DFT results

At the DFT-r2SCAN level, CaAg2O4 [I41/a] shows a r²SCAN energy gap without spin-orbit interaction of 1.33 eV.

At the DFT-r2SCAN level, PuRuB2 [Pnma] shows an avg. Bader vol. (Pu) of 17.4 Å³, an avg. Bader vol. (Ru) of 15.6 Å³ and an avg. Bader vol. (B) of 8.5 Å³.

At the DFT-r2SCAN level, cesium hexafluoroniobate [R-3] shows a calculated band gap of 6.21 eV.

At the DFT-r2SCAN level, HfTiIrPd [F-43m] shows a plasma frequency ωp of 4.60 eV, an rms electron group velocity at EF of 3.86 ×10⁵ m/s and a ρ0λ product of 9.30 ×10⁻¹⁶ Ω m².

According to DFT-r2SCAN, Ag5Ga2Al2 [C2/m] has an Ag 4d projected DOS at the Fermi level (states/eV per Ag atom) of 0.053, a Ga 4s projected DOS at the Fermi level (states/eV per Ga atom) of 0.11, a Ga 4p projected DOS at the Fermi level (states/eV per Ga atom) of 0.33 and an Al 3p projected DOS at the Fermi level (states/eV per Al atom) of 0.29.

According to DFT-r2SCAN, Mg5Ga4Sn [P4/mmm] has a λ at the reflectance dip of 510 nm and a reflectance at the local minimum of the reflection spectrum of 65 %.

At the DFT-r2SCAN level, CaNiSn2 [Cmcm] shows an atomic volume of 21.7 Å^3/atom.

According to r2SCAN+rVV10, C11H11N3O7 [P-1] has an electron effective mass along a direction 8° from [001] of 1.5 m0, an electron effective mass at 8° from the normal to the bc plane of 2.7 m0 and a conduction-band effective mass 4° off the ac-plane normal of 19 m0.

According to DFT-r2SCAN, K7SrBi2B15O30 [R32] has a valence-band separation Ev1 − Ev2 of 0.03 eV.

According to DFT-r2SCAN, GaTc3O12 [R3c] has a me* of 17.00 m0.

According to DFT-r2SCAN, Y3Au2Ga9 [Immm] has a ΔEf of -0.59 eV per atom.

At the DFT-r2SCAN level, ordered Ba0.75Sr0.25B6 [P4/mmm] shows an avg. Bader vol. (Ba) of 21.8 Å³, an avg. Bader vol. (Sr) of 17.0 Å³ and an avg. Bader vol. (B) of 9.3 Å³.

At the DFT-r2SCAN level, Ba2Pd12Si7 [P-6] shows a DOS at the Fermi level of 0.41 per eV per atom.

According to DFT-r2SCAN, AlPaTiO6 [P-31c] has a m*_DOS (electrons) of 11 m0, an effective density of states in the conduction band at 300 K of 8.8e+20 cm⁻³, a splitting between the lowest and second-lowest conduction bands of 0.00 eV, a hole eff. mass of 3.1 m0, a mdh* of 10 m0 and a VB effective density of states at 300 K of 8.4e+20 cm⁻³.

At the DFT-r2SCAN level, the 119Sn Mössbauer effect in Ca3AgSn [Cmcm] shows a chemical isomer shift of tin relative to SnO2 or CaSnO3 of 1.98 mm/s, a ΔEQ(Sn) of -0.40 mm/s, an EFG tensor eigenvalue Vzz for Sn of 4.77 ×10²¹ V/m² and a quadrupole asymmetry parameter for tin of 0.19.

According to r2SCAN+rVV10, Rb2NaEuBr6 [Fm-3m] has a net magnetic moment μ of 0.00 μ_B/atom.

At the DFT-r2SCAN level, Ni6ZnGe [P-6m2] (remark: metallic, and in good metals electrons carry most of the heat) shows a K/G of 2.56, a longitudinal acoustic velocity of 5.76 km s⁻¹, a transverse sound velocity of 2.92 km s⁻¹, a Debye sound velocity vD of 3.27 km s⁻¹, a θ_Debye of 437 K and a minimum lattice thermal conductivity κ_min of 1.3 W/m-K.

According to DFT-r2SCAN, YNi2Sn3 [I4/mmm] has an Y 4d projected DOS at the Fermi level (states/eV per Y atom) of 0.68, a Ni 3d projected DOS at the Fermi level (states/eV per Ni atom) of 0.50, a Sn 5s projected DOS at the Fermi level (states/eV per Sn atom) of 0.044 and a Sn 5p projected DOS at the Fermi level (states/eV per Sn atom) of 0.27.

According to r2SCAN + SOC, RbC2AsO6 [C2/c] has a VB spin splitting of 0.00 meV, a coefficient α of the SOC-induced valence-band spin splitting of 0.00 eV Å, a CB spin splitting of 0.00 meV and a spin-splitting parameter α of the conduction band of 0.00 eV Å.

At the r2SCAN+U level, chromium metaphosphate [P21/c] shows a maximum integrated spin magnetization within an atomic sphere of 2.43 μB, an average spin splitting in the highest 1 eV of occupied states of 0.000 eV, an average spin splitting within 1 eV above the conduction band minimum of 0.00 eV and an E(best non-AM order) − E(best AM order) of 0.1 meV per magnetic atom.

According to DFT-r2SCAN, Ca2NbWN5 [Cmc21] has an atomic volume of 13.6 Å^3/atom.

According to DFT-r2SCAN, Sr2CuF8 [P-1] has a G of 13.4 GPa, an E of 35.8 GPa, a lateral contraction ratio ν of 0.34, a calculated density of 4.32 g/cm3, a bulk modulus under hydrostatic loading of 26.7 GPa and a universal anisotropy index A^U of 9.6.

According to r2SCAN+U, KCu5V3O13 [P-1] has an atomic volume of 12.0 Å^3/atom. Measurements on it find a volume of 12.09 Å³/atom (diffraction).

At the DFT-r2SCAN level, Sr2RuZn6 [P-3m1] shows a CIELAB lightness L* of 82, an a* of 0.00, a colour coordinate b* of -1 and a CIELAB chroma C* of 1.